First-principles data

| formula | space group | system | functional | remark | result | experiment |
|---|---|---|---|---|---|---|
| TaSi5C6 | P3m1 | - | PET-OMat-S (machine-learned potential) | - | volume 11.1 Å³ per atom | - |
| As₅In₄NSbSc | P3m1 | - | PET-OMat-S (machine-learned potential) | without LO-TO splitting | ω_max(Γ) 555 1/cm | - |
| monostrontium ruthenate (SrRuO₃) | C2/m | - | DFT-PBE | - | electronic density of states near the Fermi level (within about 0.4 eV) 0.618 states/eV per atom | - |
| Pd4SiGe3 | Pm | - | PET-OMat-S (machine-learned potential) | - | G_VRH 43.80 GPa; Young's modulus (Voigt–Reuss–Hill average) 117.8 GPa; Poisson's ratio from the Hill-averaged bulk and shear moduli 0.345; longitudinal wave velocity of the polycrystalline aggregate 4.642 km s⁻¹; isotropic aggregate VS 2.259 km s⁻¹; Debye temperature from elastic constants 298.4 K | - |
| Pd9Al2Ge | P-3m1 | - | SevenNet-l3i5 (machine-learned potential) | - | wavenumber of the lowest-lying optical phonon at the Brillouin zone centre (negative if imaginary) -37.66 1/cm | - |
| cubic K₂O₃Sn₂ | - | (111) in-plane biaxial strain of +1.6%, no out-of-plane cell relaxation | DFT-PBEsol | - | hole effective mass mh* harmonically averaged over directions 0.223 m_0; energy relative to the unstrained structure 1.558 meV/atom; average of the two in-plane principal stresses (tension taken as positive) 0.944 GPa | - |
| Al₈SSe₅Te₂ | Pm | - | PBE+D3(BJ) | - | average distance from the Al site to its 4 nearest neighbors 2.510 Å | - |
| Al₂In₂P₃Sb | Cmm2 | - | DFT-PBEsol | - | E_form -0.26 eV per atom | - |
| NbMoSSe3 | P3m1 | +1% biaxial strain in the (0001) plane | PBE+SOC | - | computed bandgap energy 0.00 eV | - |
| C₂GaV | P3m1 | (0001) plane strained biaxially by +2% | DFT-PBE | - | ε⊥ (normal to the (0001) plane) -1.633 % | - |
| Al₃GaN₄ | Pm-3m | (001) plane strained biaxially by +0.75% | DFT-PBEsol | - | computed lowest direct band-gap energy E_dir 1.853 eV | Al3GaN4 (alloy, P63mc): band gap = 5.2 eV (film, doped, 295 K, photoluminescence) |
| Ba₃N | P6₃/mcm | ε_[0001] = -1%, uniaxial | PW91 | - | computed bandgap energy 0.00 eV | unstrained Ba3N (P63/mcm): band gap = 0 eV (metallic, no gap) |
| Ga₂InLuO₆ | P-3m1 | (0001) plane strained biaxially by -3% | HSE06@PBE | - | computed lowest direct band-gap energy E_dir 4.193 eV | - |
| Cu₃S₂Se₂V | Cmm2 | - | DFT-PBE | - | volume 21.2 Å³ per atom | - |
| H₄KN₂Na | Pm | pressurized to 3 GPa | DFT-r2SCAN | - | CBM effective mass 0.43 m_0 | - |
| Pb₆SSe₄Te | P-6m2 | - | DFT-PBE | - | E_form -0.46 eV per atom | - |
| HfN₂V | P4/mmm | ferromagnetic configuration | DFT-PBEsol | - | lattice constant a 3.059 Å; unit-cell edge length c 4.334 Å; mass density 10.54 g/cc; mean nearest-neighbour distance 2.163 Å | - |
| Mo₂SSe₃ | P3m1 | - | GW (G0W0@PBE) | doubtful | computed lowest direct band-gap energy E_dir 2.536 eV | - |
| low cristobalite (silicon(IV) oxide) | - | - | PBE0@PBE | - | computed bandgap energy 8.17 eV | SiO2 (amorphous, fused silica): band gap = 9.0 eV (298 K) |
| CGe₅Si₄Sn₂ | P3m1 | - | DFT-PBE | - | E_form 0.36 eV per atom | - |
| AgAu₄InLa₂ | R-3m | - | MACE-MPA-0 (machine-learned potential) | doubtful: it relaxed to a cell whose proportions differ from the given one's by over 8% | G_VRH 5.26 GPa; Young's modulus (Voigt–Reuss–Hill average) 15.36 GPa; C11 77.04 GPa; C12 60.27 GPa; C13 59.95 GPa; C33 79.62 GPa | - |
| Co₃Mn | Pm-3m | - | DFT (LDA) | doubtful | net magnetic moment μ 0.36 μB per atom | Co0.75Mn0.25 (alloy, Fm-3m): saturation moment per atom = 0.5 μB (magnetisation) |
| Si₇Sn | P-4m2 | keeping the GeSi₇ lattice | GFN1-xTB (tight binding) | - | G_VRH 36.30 GPa; Young's modulus (Voigt–Reuss–Hill average) 97.12 GPa; C11 158.2 GPa; C12 58.08 GPa; C13 82.17 GPa; C33 137.5 GPa | - |
| AsNi₆P₃Sc | P-6m2 | - | MACE-MPA-0 (machine-learned potential) | - | wavenumber of the lowest-lying optical phonon at the Brillouin zone centre (negative if imaginary) 87.18 1/cm | - |